Simulation summary

crystal	space group	functional	formation energy [eV/atom]	lab value
kyawthuite (bismuth antimonate)	-	vdW-DF2	-1.45	-
ScNi	Pm$\bar{3}$m, #221	HSE06	-0.47	formation enthalpy = -89.4 kJ/mol (powder, direct synthesis calorimetry)